- TaNbS3Se (space group P3m1): PET-OMat-S (machine-learned potential) (remark: doubtful: it includes the strain energy of another functional's geometry) heat of formation -0.97 eV atom⁻¹
- AlScN2O8 (space group C2, no. 5): PBE avg. NN distance at the Sc site (4 neighbors) 2.105 Å
- InKH2O2 (space group Pm, no. 6): r2SCAN average electron effective mass 0.05 mₑ
- TiZrSr2O6 (space group I4/m, no. 87): PBE lowest q = 0 optical phonon frequency ν_opt (minus sign if imaginary) -30.58 cm-1
- MoVSSe3 (space group P3m1, no. 156): r2SCAN (remark: doubtful: it includes the strain energy of another functional's geometry) heat of formation -0.84 eV atom⁻¹
- GeF2 (space group Pnma), +1.5% biaxial strain in the (010) plane: PBE0@PBE calculated energy band gap 5.96 eV
- Mn2KAs2 (space group I4/mmm, no. 139): PBEsol (remark: not the ground state) magnetic moment per atom 0.75 Bohr magnetons per atom
- CaCu5-type Co5Y: PBEsol density of states N(E) averaged over approximately EF ± 0.2 eV 1.504 states/eV per atom, degree of spin polarisation around EF -79.05 %, maximum local spin moment 1.569 μB [observed: ordered moment 1.77 μB (for Co, polarized neutron diffraction)]